{"formula": "ordered Ge0.5Si0.5O2", "sg": "Cmmm, #65", "case": "(010) facet, 15.3 Å thick", "xc": "DFT (PBEsol)", "ionization potential (IP) [eV]": 7.7}
{"formula": "PtCu5", "sg": "Cmmm, #65", "case": "(010) facet, 16.1 Å thick", "xc": "DFT (PBEsol)", "remark": "doubtful: the k-mesh, or the interpolation on it, may be too coarse", "density of states N(E) averaged over approximately E_F ± 0.2 eV [states/eV per atom]": 0.362}
{"formula": "ordered AlP0.2As0.8", "sg": "Imm2, #44", "case": "(100) facet, 4.0 Å thick", "xc": "DFT (PBE)", "EA [eV]": 3.7}
{"formula": "MnCo", "sg": "P-6m2", "case": "(11-20) surface, 4.9 Å film", "xc": "DFT (PBEsol)", "remark": "doubtful", "average nearest-neighbor distance ⟨d_NN⟩ [Å]": 2.352, "slab thickness d between the centres of the outermost atoms [Å]": 3.814, "smallest interatomic separation [Å]": 2.318}
{"formula": "Au2In2SnSb", "sg": "Amm2, #38", "xc": "DFT (PBEsol)", "E_form [eV per atom]": -0.2}
{"formula": "C54 TiGe2", "sg": "Fddd", "case": "(001) surface, 6.5 Å film", "xc": "DFT (PBEsol)", "density of states N(E) averaged over approximately E_F ± 0.2 eV [states/eV per atom]": 1.052}
{"formula": "columbite-type tin(IV) oxide", "xc": "DFT (PBE)", "a-axis lattice constant [Å]": 4.794, "b [Å]": 5.830, "c-axis lattice parameter [Å]": 5.312, "calculated density [g/cm3]": 6.743, "average nearest-neighbor distance ⟨d_NN⟩ [Å]": 2.066, "smallest interatomic separation [Å]": 2.066, "measured": "a = 4.714, b = 5.727, c = 5.214 Å (powder, X-ray diffraction, on the paper's own axes); SnO2 (cassiterite, P42/mnm): density = 7 g/cm³ (synthetic)"}
{"formula": "In3Se2S", "sg": "Cm, #8", "case": "sheet, 1 layer thick", "xc": "PBE+D3(BJ)", "EA [eV]": 4.4}
{"formula": "α-tin(II) oxide", "case": "sheet, number of layers: 3", "xc": "r2SCAN+D3(BJ)", "ionization potential (IP) [eV]": 4.4, "measured": "SnO (P4/nmm): ionisation energy = 4.65 eV (film, p-type, measured in air, photoelectron spectroscopy in air)"}
{"formula": "B2 caesium bromide", "case": "(110) facet, 18.0 Å thick", "xc": "HSE06@PBE", "ionization potential (IP) [eV]": 6.1, "measured": "CsBr (Pm-3m): ionisation energy = 7.29 eV (photoelectric threshold)"}
{"formula": "SnGeSi", "sg": "C2/m, #12", "case": "(001) facet, H-terminated 10.7 Å slab", "xc": "DFT (PBEsol)", "centre-to-centre vertical distance between the film's highest and lowest atoms other than hydrogen [Å]": 9.040, "shortest distance between non-H atoms [Å]": 2.354}
{"formula": "C", "sg": "Fd-3m", "case": "(110) surface, 6.3 Å film, hydrogen-capped", "xc": "DFT (PBE)", "EA [eV]": 1.1}
{"formula": "ε-molybdic anhydride", "xc": "DFT (LDA)", "calculated width of the largest electronic gap close to E_F [eV]": 1.906, "calculated E_LUMO − E_HOMO [eV]": 1.906, "measured": "MoO3 (orthorhombic, Pnma): band gap = 3.03 eV (powder, UV-vis diffuse reflectance)"}
{"formula": "lacunar spinel GaTa4Se8", "case": "(001) facet, 15.5 Å thick", "xc": "DFT (r2SCAN)", "density of states N(E) averaged over approximately E_F ± 0.2 eV [states/eV per atom]": 0.355}
{"formula": "ordered Ga0.2Al0.8Sb", "sg": "Cm, #8", "xc": "r2SCAN+D3(BJ)", "calculated width of the largest electronic gap close to E_F [eV]": 1.300, "calculated E_LUMO − E_HOMO [eV]": 1.300, "measured": "Ga0.2Al0.8Sb (alloy, F-43m): band gap = 1.49 eV (300 K, cast ingot, p-type 8.6e17 to 2.8e18 cm-3, optical)"}
{"formula": "SiSSe", "sg": "P3m1, #156", "case": "sheet, number of layers: 3", "xc": "optB88-vdW", "remark": "doubtful", "ionization potential (IP) [eV]": 6.3}
{"formula": "In2AlAs3", "sg": "I-4m2, #119", "case": "(100) facet, 8.5 Å thick", "xc": "PBE0@PBE", "EA [eV]": 3.5}
{"formula": "ordered Hf0.5Ti0.5O2", "sg": "P4/nbm, #125", "xc": "DFT (PBE)", "volume [Å3/atom]": 10}
{"formula": "Mg2LiNi3In2", "sg": "P-4m2", "xc": "DFT (PBEsol)", "density of states N(E) averaged over approximately E_F ± 0.4 eV [states/eV per atom]": 0.499, "ΔH_mix relative to MgNi2In (Fm-3m) and MgLi2In (Fm-3m) [meV/atom]": -7.026}
{"formula": "germanium carbide", "sg": "P-6m2, #187", "case": "neutral vacancy on the Ge sublattice, Ge-rich limit, 36-atom supercell", "xc": "PET-OMat-S (machine-learned potential)", "energy of formation [eV]": 3.5}
{"formula": "Pt3Ag2", "sg": "C2/m", "xc": "TPSS", "density of states N(E) averaged over approximately E_F ± 0.4 eV [states/eV per atom]": 0.864}
{"formula": "sodium tetrafluoroaurate(III)", "sg": "I4/mcm, #140", "case": "neutral vacancy on the F sublattice, 24-atom supercell", "xc": "DFT (PBEsol)", "remark": "doubtful", "total spin magnetic moment of the cell [μB]": 1}
{"formula": "Pt3PdBiSb7", "sg": "R3, #146", "xc": "DFT (PBE)", "E_form [eV per atom]": -0.4}
{"formula": "Sb2SSeTe", "sg": "Pm, #6", "xc": "PBE+D3(BJ)", "lowest zone-centre optic mode frequency (negative when imaginary) [cm^-1]": 40.29}
{"formula": "baddeleyite-type titanium(IV) oxide", "case": "(001) facet, 7.4 Å thick", "xc": "DFT (PBE)", "remark": "doubtful: it includes the strain energy of another functional's geometry", "γ_surf [J m⁻²]": 0.5, "measured": "TiO2 (rutile, P42/mnm): mean surface energy = 2.2 J/m² (anhydrous surface)"}
{"formula": "bismuth oxyselenide", "sg": "I4/mmm, #139", "case": "(101) facet, 7.4 Å thick", "xc": "PBEsol+D3", "calculated E_g^dir [eV]": 1.761}
{"formula": "SnGeSiN4", "sg": "P2_1/m, #11", "xc": "revPBE+D3(BJ)", "calculated width of the largest electronic gap close to E_F [eV]": 1.572, "calculated E_LUMO − E_HOMO [eV]": 1.572}
{"formula": "TaW2Mo2N5", "sg": "P3m1, #156", "case": "O replacing N (next to 3 Mo and 3 W), 1/20 substitution", "xc": "PBEsol+U", "density of states N(E) averaged over approximately E_F ± 0.4 eV [states/eV per atom]": 0.451}
{"formula": "ordered Hf0.5Zr0.5N", "sg": "P-6m2, #187", "xc": "optB88-vdW", "remark": "doubtful", "average band velocity magnitude at E_F [10⁵ m/s]": 4.641}
{"formula": "ordered In0.5Ga0.25Al0.25As", "sg": "Pmm2, #25", "xc": "DFT (LDA)", "E_form [eV per atom]": -0.3}
{"formula": "cadmium dichloride", "sg": "R-3m, #166", "case": "sheet, number of layers: 2", "xc": "PBEsol+D3", "EA [eV]": 3.8}
{"formula": "wurtzite lithium chloride", "case": "(11-20) facet, 11.8 Å thick", "xc": "DFT (PBE)", "average nearest-neighbor distance ⟨d_NN⟩ [Å]": 2.343, "slab thickness d between the centres of the outermost atoms [Å]": 9.956, "smallest interatomic separation [Å]": 2.291}